* MnCoCdSi (P4mm, tetragonal): GGA-PBEsol unit-cell edge length a 2.745 Å, c-axis length 6.864 Å, ρ 8.169 g/cm³, nearest-neighbor distance averaged over all atoms 2.451 Å, shortest Co–neighbor distance in the first coordination shell 2.294 Å, longest Co bond length in the first coordination shell 2.294 Å
* YRh<sub>2</sub>P<sub>2</sub> (P4/nmm, tetragonal): GGA-PBEsol enthalpy of formation -1.18 eV atom⁻¹
* V3CoNi2Si3 (P3m1): RPA@r²SCAN enthalpy of formation -0.01 eV atom⁻¹
* Nb3Al4 (Immm): SevenNet-0 (machine-learned potential) (remark: doubtful: it relaxed to a cell whose proportions differ from the given one's by over 8%) V/N 16.8 A^3/atom
* PdSe<sub>2</sub> (Pnnm, orthorhombic): PBEsol+DMFT largest paramagnetic-state d-shell local moment at long times 0.090 μB, largest instantaneous d-shell moment m<sub>inst</sub> 0.890 μB, quasiparticle mass enhancement factor m*/m<sub>b</sub> 1.098
* CuRhAl<sub>4</sub> (Cmmm, orthorhombic): r²SCAN ρ 5.395 g/cm³, nearest-neighbor distance averaged over all atoms 2.601 Å, unit-cell edge length a 4.541 Å, b-axis length 8.099 Å, c-axis length 4.593 Å, average Cu-site bond length (14 nearest neighbors) 2.819 Å
* CrPt<sub>6</sub>Au (P4/mmm, tetragonal), spins ferromagnetic: GGA-PBEsol mean density of states in a window of roughly ±0.4 eV centred on E<sub>F</sub> 1.100 states/eV per atom, electron spin polarization in an energy window around E<sub>F</sub> 31.04 %, largest local spin magnetic moment μ<sub>spin</sub> 2.159 μB
* BaSrSi4 (P6/mmm): HSEsol calculated electronic band gap 0.00 eV
* C<sub>4</sub>Cl<sub>4</sub>S<sub>3</sub> (P-1, triclinic), at 1.5 GPa: HSE06+D3(BJ) effective mass of electrons 1.19 m₀
* CaSnS<sub>3</sub> (Cmcm, orthorhombic), on the lattice of SrSnS3: AM05 calculated direct band gap 0.280 eV [measured: CaSnS3 (orthorhombic, Pnma): band gap = 1.72 eV (film)]
* 1T-NbSe<sub>2</sub>, +2.4% uniaxial strain along [1-100]: PBEsol+DMFT largest paramagnetic-state d-shell local moment at long times 0.184 μB, largest instantaneous d-shell moment m<sub>inst</sub> 1.708 μB, quasiparticle mass enhancement factor m*/m<sub>b</sub> 1.134
* Sc<sub>5</sub>Ag<sub>4</sub>In (P4/mmm, tetragonal), +1.5% biaxial strain in the (001) plane: GGA-PBEsol V/N 20.0 A^3/atom
* Pt<sub>4</sub>P<sub>2</sub>O<sub>9</sub> (Pnma, orthorhombic): MACE-MPA-0 (machine-learned potential) (remark: doubtful: the cell is unstable against strain in DFT) K<sub>0</sub> 71 GPa
* AuAlSiSe<sub>4</sub> (I-4, tetragonal): MS2 enthalpy of formation -0.46 eV atom⁻¹
* TaN (P63/mmc): LDA (remark: doubtful) mean carrier speed at the Fermi energy 3.988 10⁵ m/s
* BaSrTl4S4 (P2/m): rVV10 calculated electronic band gap 1.45 eV
* Cs2CaZn2S4 (C2/m): r²SCAN average Zn-site bond length (4 nearest neighbors) 2.389 Å
* Sc<sub>4</sub>AsSe<sub>3</sub> (I4/mmm, tetragonal): HSE06 enthalpy of formation -1.75 eV atom⁻¹
* InGa<sub>4</sub>P<sub>3</sub>Sb<sub>2</sub> (Imm2, orthorhombic): HSE06 V/N 24.6 A^3/atom
* delta2-MoN, +3.6% shear strain between [11-20] and [1-100]: MGGAC calculated electronic band gap 0.00 eV [measured: unstrained MoN (P63mc): band gap = 0 eV (a metal, no gap)]
* ScVNO (P4/mmm, tetragonal): TPSS magnetization M 0.00 μB/atom
* CrB-type ScSi (Cmcm, orthorhombic), +1% biaxial strain in the (100) plane: GGA-PBEsol V/N 17.9 A^3/atom
* LaCoAs (I4<sub>1</sub>md, tetragonal): LDA enthalpy of formation -0.93 eV atom⁻¹
* C<sub>4</sub>H<sub>11</sub>NO<sub>2</sub>Se (Pmn2<sub>1</sub>, orthorhombic), on the lattice of C4H11NO2S: rev-vdW-DF2 calculated direct band gap 4.162 eV